Calculated properties

r2SCAN gives CrPd4 (I4/m) (remark: not the ground state) a volume of 15 Å³/atom.

r2SCAN predicts that Cu2Al2STe3 (C2) has a volume of 25 Å³/atom.

PBEsol gives B1 S2 Se1 Y4 (No. 65) a volume of 21 Å³/atom.

r2SCAN gives Pb2 S3 Se1 Sn2 (No. 99) a volume of 27 Å³/atom.

PET-OMat-S (machine-learned potential) gives Nb4W5 (I4/mmm) a volume of 17 Å³/atom.

PBEsol gives Al1 C1 Nb2 (No. 8) (remark: doubtful: it relaxed to a cell whose proportions differ from the given one's by over 8%) a volume of 14 Å³/atom.

r2SCAN predicts that Au3 Cu1 Ga4 Sc4 (No. 6) has a volume of 18 Å³/atom.

PET-OMAD-S (machine-learned potential) gives Ge10 Pb1 S2 Se10 Sn1 (No. 8) a volume of 23 Å³/atom.

r2SCAN gives Ag3 Au1 O4 (No. 2) a volume of 15 Å³/atom.

r2SCAN gives Cu1 K2 Se4 V1 (No. 70) a volume of 28 Å³/atom. In experiments on it, the volume is 27.39 Å³/atom (293 K, diffraction).

PET-OMat-S+D3(BJ) (machine-learned potential) gives W3MoS7Se (Pm) a volume of 18 Å³/atom.

MACE-MPA-0 (machine-learned potential) gives Co2ZnSi (Fm-3m) a volume of 11 Å³/atom.

r2SCAN predicts that YZr3 (P63/mmc) has a volume of 25 Å³/atom.

PBEsol gives O1 Si1 Y1 (No. 166) a volume of 17 Å³/atom.

HSE06 gives C1 In1 Sc2 Y1 (No. 123) a volume of 20 Å³/atom.

r2SCAN predicts that delta-Pd2Al3 (P-3m1) has a volume of 16 Å³/atom.